Simulation summary

- Ni2SiTi (space group Fm-3m, #225): HSE06 hybrid DFT average volume per atom 12 Å³ per atom
- Cd4SSeTe2 (space group R3m, #160), under biaxial strain of -1% in the (0001) plane: r2SCAN meta-GGA average volume per atom 31 Å³ per atom
- RhV (space group Cmmm, #65): vdW-DF average volume per atom 14 Å³ per atom [experiment: RhV (P4/mmm): volume = 13.58 Å³/atom (diffraction)]
- InGaN2 (space group P3m1), at 3 GPa: DFT (PBEsol) average volume per atom 13 Å³ per atom
- AgIn5Y (space group P4/mmm, #123): optB88-vdW average volume per atom 25 Å³ per atom
- Ag2CoInPd (space group P3m1, #156), under biaxial strain of +1.6% in the (0001) plane: r2SCAN+rVV10 average volume per atom 18 Å³ per atom
- AlGa3In2P6 (space group P-4m2, #115): PET-MAD-S 1.6 (machine-learned potential) average volume per atom 22 Å³ per atom
- AgCuInSc (space group F-43m, #216): PET-OMat-S (machine-learned potential) average volume per atom 18 Å³ per atom
- HLuSe (space group P-6m2, #187): DFT-LDA average volume per atom 14 Å³ per atom
- BrF3PdTl2 (space group Amm2, #38): r2SCAN meta-GGA average volume per atom 22 Å³ per atom
- ordered LuTe0.5S0.5 (space group R3m, #160): BEEF-vdW average volume per atom 24 Å³ per atom
- MgVPd2 (space group P4/mmm): r2SCAN meta-GGA average volume per atom 15 Å³ per atom